First-principles data

* CuPt2Ta (space group #139): r²SCAN enthalpy of formation -0.62 eV per atom
* Ca3BaSe4 (space group #187): r²SCAN density 4.17 g/cm³, E_hull (compound itself excluded from the hull) 76 meV per atom, energy of cohesion 4.56 eV per atom
* TaTeBr3 (space group #13): r2SCAN+D4 (remark: the crystal is unstable) reaction energy for loss of bromine as a solid 0.91 eV per atom
* BiInTe3 (space group R3m): r2SCAN+rVV10 mean atomic volume 33.2 A^3/atom
* IrFeMgS4 (space group #74): r²SCAN net spin moment 0.00 μB per atom
* AlNaSiO4 (space group #82): HSE calculated min. direct gap 6.78 eV
* Ca2BiO6As (space group #36): r²SCAN density 5.20 g/cm³, E_hull (compound itself excluded from the hull) -43 meV per atom, energy of cohesion 4.94 eV per atom
* Fe2LiNaO4 (space group #91): r2SCAN+U mean atomic volume 9.8 A^3/atom
* CaCoGe2O6 (space group C2/c): r2SCAN+U mean atomic volume 12.0 A^3/atom
* ScIn7 (space group Fm-3m): r²SCAN density 7.15 g/cm³, energy of cohesion 2.75 eV per atom, DOS at the Fermi level 0.49 per eV per atom
* Ru2NaK3O8 (space group #164): r²SCAN density 3.37 g/cm³, E_hull (compound itself excluded from the hull) 26 meV per atom, energy of cohesion 4.25 eV per atom
* GaNi2Mg (space group #225): GGA-PBE net spin moment 0.00 μB per atom
* Gd2O2Te (space group #139): r²SCAN mean atomic volume 19.8 A^3/atom [lab value: volume = 19.67 Å³/atom (diffraction)]
* AlPt2Y (space group #166): GGA-PBE density 11.57 g/cm³, E_hull (compound itself excluded from the hull) -5 meV per atom, energy of cohesion 5.85 eV per atom, DOS at the Fermi level 0.33 per eV per atom
* Lu2B3C5 (space group #38): r²SCAN net spin moment 0.00 μB per atom
* Na2La2Ti3O10 (space group I4/mmm): r²SCAN mean atomic volume 12.4 A^3/atom [lab value: volume = 12.36 Å³/atom (diffraction)]